Calculated properties

Formula, Symmetry, System, Method, Remark, Result, expt.
CsGeCl₃, P2₁2₁2₁, -, r2SCAN+rVV10, -, calculated least direct gap 4.17 eV, -
loellingite FeAs₂, -, -, DFT-HSE06, -, calculated least direct gap 1.75 eV, -
NbAg₂CsS₄, I4̄2m, -, r2SCAN+rVV10, -, calculated least direct gap 0.79 eV, -
Y2HfO4Cl2, I4/mmm, -, DFT-HSE06, -, calculated least direct gap 6.21 eV, -
Al₂HgTe₄, I4̄, -, DFT-HSE06, -, calculated least direct gap 1.93 eV; density 5.52 g/cm³; energy above competing phases -33 meV/atom, "density 5.81 g/cm³ (defect chalcopyrite, structure assignment marked uncertain)"
VRbCl₃, P6₃/mmc, -, DFT-HSE06, -, calculated least direct gap 4.43 eV, -
CdLu₂Tl₂Te₅, P3m1, -, DFT-HSE06, -, calculated least direct gap 1.92 eV; density 7.28 g/cm³, -
La₂TlCl₇, R3, -, DFT-HSE06, -, calculated least direct gap 5.85 eV; density 3.51 g/cm³, -
Lu₂SrO₄, Cmcm, -, r2SCAN+U, -, calculated least direct gap 3.57 eV, -
ZrPdSn, F-43m, -, DFT-HSE06, -, calculated least direct gap 1.46 eV, -
Cs2RbPtAu, P3m1, -, HSEsol, -, calculated least direct gap 1.52 eV; density 6.06 g/cm³; energy above competing phases 141 meV/atom, -
CsLiCd3S4, R3m, -, DFT-HSE06, -, calculated least direct gap 2.41 eV; density 4.32 g/cm³; energy above competing phases 39 meV/atom, -
BaSiN2, I-42d, -, DFT-r2SCAN, -, calculated least direct gap 2.90 eV, "BaSiN2 (Cmce): band gap 4.1 eV (powder, diffuse reflectance)"
Ba2Bi2O5, P21/m, -, DFT-HSE06, -, calculated least direct gap 3.30 eV; density 6.54 g/cm³; energy above competing phases -29 meV/atom, -
Pt₃Cs₂S₄, Fmmm, -, DFT-HSE06, -, calculated least direct gap 2.75 eV, -
Ni₂LiO₄, R3̄m, -, r2SCAN+U, -, calculated least direct gap 0.19 eV, -
AgKO, Cmc2₁, -, DFT-HSE06, -, calculated least direct gap 2.68 eV, -
AgYTe₂, P4̄2₁m, -, DFT-HSE06, -, calculated least direct gap 1.49 eV, -
GaAsO₃, P3̄1c, -, DFT-HSE06, -, calculated least direct gap 5.04 eV, -
TiPtSi, F-43m, -, DFT-HSE06, -, calculated least direct gap 2.67 eV, -
Ce₅AsTe₂F₈, R3m, -, r2SCAN+U, -, calculated least direct gap 1.07 eV, -
Tm₂Ba₃O₆, R3̄m, -, DFT-HSE06, 4f levels left out, calculated least direct gap 4.08 eV, -
Y₂CF₂, P3̄m1, -, DFT-HSE06, -, calculated least direct gap 2.14 eV, -
AgNaF₄, C2/m, -, DFT-HSE06, -, calculated least direct gap 3.75 eV, -
ScSI, Pmmn, -, r2SCAN+D4, -, calculated least direct gap 2.08 eV, -
BiCeBa₂O₆, R3̄, no spin, r2SCAN+U, -, calculated least direct gap 1.14 eV, -
SnHf₂Se₅, Pmmn, -, DFT-HSE06, -, calculated least direct gap 1.70 eV, -
Bi₂Au₃NaK₂, R3m, -, DFT-HSE06, -, calculated least direct gap 0.75 eV, -
Ba3CaNb2O9, P-3m1, -, DFT-HSE06, -, calculated least direct gap 4.43 eV, -
W₂CoZnO₈, P2, -, r2SCAN+U, -, calculated least direct gap 2.99 eV, -
RbCsO, F4̄3m, -, DFT-HSE06, -, calculated least direct gap 3.42 eV, -
K₃As₁₁, R3, -, DFT-HSE06, -, calculated least direct gap 1.93 eV, -